DFT results

Li2FeNi3O8 (R-3m) (+2.25% biaxial strain in the (0001) plane) was studied in optB88-vdW, where its density of states within about 0.4 eV of the Fermi level equals 0.447 states/eV per atom and its largest spin moment on one atom equals 1.306 μB. A two-dimensional structure of indium chloride (InCl) was studied in DFT (LDA) (remark: doubtful: it includes the strain energy of another functional's geometry), where its formation energy equals -0.78 eV per atom. strontium titanium ruthenium oxide (Sr2TiRuO6) (I4/m) was studied in DFT-r2SCAN, where its formation energy equals -2.77 eV per atom. AlGa2B3N6 (R3) (at 3 GPa) was studied in rev-vdW-DF2, where its lattice constant a equals 4.902 Å, its lattice constant c equals 18.24 Å, its density equals 3.712 g/cm³ and its mean distance to the nearest neighbour equals 1.559 Å. Within DFT-PBEsol, ScInAl2N4 (P3m1) (-1% biaxial strain in the (10-10) plane) is found to have a lattice constant c of 10.53 Å, a density of 4.497 g/cm³, a mean distance to the nearest neighbour of 1.956 Å, a shortest distance from In to its first shell of neighbours of 2.085 Å, a longest distance from In to its first shell of neighbours of 2.192 Å and a strain normal to the (10-10) plane of 0.879 %. Within DFT (LDA), tantalum germanide (TaGe2) (I4/mmm) (+1% uniaxial strain along [100]) is found to have a volume of 15.6 Å³ per atom. As measured, unstrained TaGe2 (P6222) has a volume of 15.79 Å³/atom (diffraction). Within revPBE, ordered Ga0.5Al0.5P (P-4m2) (+0.5% biaxial strain in the (001) plane) is found to have a hole mass (harmonic mean over directions) of 0.277 m_e. Within GFN1-xTB (tight binding), niobium tungsten sulfide (NbWS4) (P-6m2) (+2% uniaxial strain along [11-20]) is found to have a density of states within about 0.2 eV of the Fermi level of 0.753 states/eV per atom, an energy relative to the unstrained cell of 2.943 meV/atom and a uniaxial stress, positive in tension of 2.643 GPa. Within DFT-PBE, ordered Ge1.5Sn1.5N4 (Pm) (+1% uniaxial strain along [001]) is found to have a volume of 14.9 Å³ per atom. WCs4TeO6 (P3) (+6.75% shear strain between [1-100] and [11-20]) was studied in PET-OMAD-S (machine-learned potential), where its energy relative to the unstrained cell equals 1.743 meV/atom and its shear stress equals 0.420 GPa. zinc-blende ZnTe (-3% biaxial strain in the (110) plane, other dimensions held) was studied in DFT-PBE (remark: without LO-TO splitting), where its highest zone-center phonon frequency equals 190 cm⁻¹. When unstrained ZnTe (zinc blende, F-43m) is measured, the highest zone-centre phonon is 177 cm⁻¹ (single crystal, 300 K, off-resonance Raman). Within DFT-PBE, CaBaTi2O6 (P4/mmm) is found to have a volume of 12.4 Å³ per atom. intermetallic AgAl (R-3m) (-3% uniaxial strain along [1-100]) was studied in TPSS, where its calculated band gap equals 0.00 eV. Within SCAN, zinc-blende GaSb (remark: without LO-TO splitting) is found to have a highest zone-center phonon frequency of 207 cm⁻¹. In the lab, it shows a highest zone-centre phonon of 226 cm⁻¹ (by Raman scattering, on a bulk sample). Within DFT-PBE, NbHf5C3N3 (P3m1) is found to have a lattice constant a of 3.233 Å, a lattice constant c of 15.82 Å, a density of 12.33 g/cm³, a mean distance to the nearest neighbour of 2.275 Å, a shortest distance from N to its first shell of neighbours of 2.279 Å and a longest distance from N to its first shell of neighbours of 2.314 Å. Within RPBE, InAsAlN3 (P21) is found to have a calculated band gap of 1.31 eV. Within PET-OMat-S (machine-learned potential), Ti2CN (P3m1) (+1.2% uniaxial strain along [0001]) is found to have a volume of 10.0 Å³ per atom. Within DFT-r2SCAN, lead bismuth vanadium oxide (Pb7Bi2VO12) (C2) is found to have a net magnetic moment of 0.04 μB per atom. copper manganese chloride (CuMnCl4) (Cmmm) was studied in DFT-PBE (remark: doubtful: it relaxed to a cell whose proportions differ from the given one's by over 8%; without LO-TO splitting), where its highest zone-center phonon frequency equals 283 cm⁻¹. hafnium tantalum niobium carbide (Hf2Ta2NbC5) (R-3m) (+2% biaxial strain in the (0001) plane, other dimensions held) was studied in DFT-PBEsol, where its mean distance to the nearest neighbour equals 2.271 Å, its shortest distance from Hf to its first shell of neighbours equals 2.305 Å and its longest distance from Hf to its first shell of neighbours equals 2.327 Å. Within DFT-PBE, tin antimonide (SnSb7) (R3m) is found to have a formation energy of 0.01 eV per atom. Sn2InTaO6 (P4/mmm) was studied in HSE06@PBE, where its calculated band gap equals 2.73 eV. Within HSE06@PBE, MgGe2O3 (P4mm) (on the lattice of MgSn2O3) is found to have a calculated smallest direct gap of 2.617 eV. Within RPBE, corundum-type In2O3 is found to have an elastic constant C33 of 178.3 GPa and an elastic constant C44 of 51.65 GPa. intermetallic Hf4AuMgAl6 (C2/m) was studied in MACE-MPA-0 (machine-learned potential), where its lowest optical phonon at the zone centre (negative if imaginary) equals 64.75 cm⁻¹. barium tin hafnium oxide (BaSnHf2O6) (Amm2) was studied in DFT-PBE (remark: doubtful), where its mean electron effective mass equals 1.16 electron masses. Within PET-OMat-S+D3(BJ) (machine-learned potential), ordered Mg0.5Zn0.5O (Cm) (-1.5% biaxial strain in the (001) plane) is found to have a volume of 11.8 Å³ per atom. Within DFT (LDA), ordered Al0.5Ga0.5BAs2 (P-42m) is found to have a hole mass (harmonic mean over directions) of 0.209 m_e. Within DFT-PBE, delta-V2O5 (C2/c) is found to have a mean distance from the V site to its 6 nearest neighbours of 1.931 Å. potassium lanthanum titanium oxide (KLaTi2O6) (Pmm2) (+5.4% shear strain between [001] and [010]) was studied in DFT-PBE, where its mean electron effective mass equals 0.59 electron masses. Within DFT-PBEsol, ordered Ta0.5Nb0.5C (Pm) (on the lattice of TaNbN2) is found to have a density of states within about 0.4 eV of the Fermi level of 0.479 states/eV per atom. Within Tersoff (force field), diamond cubic Si (Fd-3m) (remark: without LO-TO splitting) is found to have a highest zone-center phonon frequency of 536 cm⁻¹. Experiment gives Si (Fd-3m) a highest zone-centre phonon of 520 cm⁻¹ (diamond cubic, single crystal, micro-Raman).